DFT-HSE06 predicts that La2Mo3O12 (lanthanum(III) molybdate) [C2/c] has a calculated min. direct gap of 5.26 eV, a calculated band-gap energy (incl. SOC) of 5.26 eV, a ρ_calc of 4.82 g/cc and an energy relative to the most stable decomposition products of 21 meV/atom. When La2Mo3O12 (C2/c) is measured, the band gap is 3.6 eV (crystalline La2Mo3O12 with isolated MoO4 tetrahedra, powder, diffuse reflectance) and the density is 4.77 g/cm³ (given as specific gravity).
DFT-HSE06 predicts that Ca10Sb2Te7 [I-4m2] has a calculated min. direct gap of 1.18 eV.
DFT-HSE06 predicts that Tl2LaP2S7 [C2/m] has a calculated min. direct gap of 3.08 eV and a calculated band-gap energy (incl. SOC) of 2.98 eV.
DFT-HSE06 predicts that MgIn2GeN4 [I-42m] has a calculated min. direct gap of 1.94 eV and a calculated band-gap energy (incl. SOC) of 1.93 eV.
DFT-HSE06 gives ZnBe2Te3 [Cc] a calculated min. direct gap of 3.11 eV, a calculated band-gap energy (incl. SOC) of 2.44 eV, a ρ_calc of 5.29 g/cc and an energy relative to the most stable decomposition products of 14 meV/atom.
DFT-HSE06 predicts that orthorhombic strontium plumbate has a calculated min. direct gap of 1.38 eV and a calculated band-gap energy (incl. SOC) of 1.36 eV. In the lab, it shows a band gap of 1.76 eV (optical).
DFT-HSE06 gives wurtzite-derived Zn3MoN4 a calculated min. direct gap of 3.68 eV, a calculated band-gap energy (incl. SOC) of 3.39 eV, a ρ_calc of 5.93 g/cc and an energy relative to the most stable decomposition products of -69 meV/atom.
DFT-HSE06 gives La3O4(NO3) [P-1] a calculated min. direct gap of 3.11 eV.
HSE06+D3 predicts that Cd4ZnTe5 [R3m] has a calculated min. direct gap of 1.68 eV, a calculated band-gap energy (incl. SOC) of 1.38 eV, a ρ_calc of 5.94 g/cc and an energy relative to the most stable decomposition products of 13 meV/atom. Measurements on Cd0.8Zn0.2Te (alloy, F-43m) find an optical gap of 1.57 eV (300 K, transmission cut-on energy, optical transmission).
DFT-HSE06 predicts that RbGd2AlTa2O10 [P21/c] has a calculated min. direct gap of 4.98 eV.
DFT-HSE06 predicts that Hg2ReO5 [P21/c] has a calculated min. direct gap of 3.56 eV.
DFT-r2SCAN gives BaZrGe3O9 [P-6c2] a calculated min. direct gap of 4.56 eV.
DFT-HSE06 gives Li2MgSnSe4 [Pmn21] a calculated min. direct gap of 2.65 eV and a calculated band-gap energy (incl. SOC) of 2.53 eV. Measurements on it find a band gap of 2.62 eV (orthorhombic diamond-like, powder, 300 K, UV-vis-NIR diffuse reflectance).
DFT-HSE06 predicts that MgZnS2 [F-43m] has a calculated min. direct gap of 3.60 eV, a ρ_calc of 2.99 g/cc and an energy relative to the most stable decomposition products of 24 meV/atom.
DFT-HSE06 gives AlTaWO6 [Cmmm] a calculated min. direct gap of 0.78 eV and a calculated band-gap energy (incl. SOC) of 0.69 eV.
DFT-HSE06 predicts that AgAlCl4 (silver tetrachloroaluminate) [Cmmm] has a calculated min. direct gap of 3.66 eV.
DFT-HSE06 gives Sc2S3 (scandium sesquisulfide) [C2/m] a calculated min. direct gap of 2.66 eV. As measured, Sc2S3 (Fddd) has a band gap of 2.8 eV.
DFT-r2SCAN predicts that CaAl2Te3S [R3m] has a calculated min. direct gap of 1.07 eV.
DFT-HSE06 gives TlReO4 [Pbcn] a calculated min. direct gap of 3.89 eV.
DFT-HSE06 predicts that Ge4Te3Se4 [P-3] has a calculated min. direct gap of 0.74 eV and a calculated band-gap energy (incl. SOC) of 0.66 eV.
DFT-HSE06 predicts that FeTi3O7 [P-1] has a calculated min. direct gap of 1.70 eV.
DFT-HSE06 predicts that Tl2Ge7S8 [P21/c] has a calculated min. direct gap of 1.17 eV.
DFT-HSE06 predicts that YBiS3 [P213] has a calculated min. direct gap of 2.85 eV.
DFT-HSE06 predicts that ZrO2 (zirconium dioxide) [P21/m] has a calculated min. direct gap of 5.89 eV. In the lab, ZrO2 (monoclinic, P21/c) shows a smallest direct gap of 5.3 eV (electron energy loss spectroscopy).